Computed values

- GdBiFe2O6 (space group Pmc21): PBE+U maximum site-projected spin moment 6.840 μ_B
- RuNiAl<sub>2</sub> (space group P4/mmm), biaxially strained by +0.8% in the (001) plane: GGA-PBEsol N(E) within ~0.2 eV of E<sub>F</sub> 0.350 states/eV per atom, average Fermi velocity 5.278 10⁵ m/s, strain energy per atom 1.669 meV per atom, direction-averaged in-plane stress σ<sub>ip</sub> (positive for tension) 2.550 GPa
- tin antimonide (space group P6<sub>3</sub>/mmc): rSCAN mean atomic volume 29.3 Å³ per atom [measured: SnSb (Fm-3m): volume 28.79 Å³/atom (diffraction)]
- Sr<sub>2</sub>TiNbO<sub>6</sub> (space group P4/mmm), under biaxial strain of -3% in the (001) plane, other dimensions fixed: GGA-PBE mean nearest-neighbour (NN) spacing 2.105 Å, d<sub>min</sub>(Nb–first shell) 1.943 Å, longest Nb–X distance (X = first-shell neighbor) 2.014 Å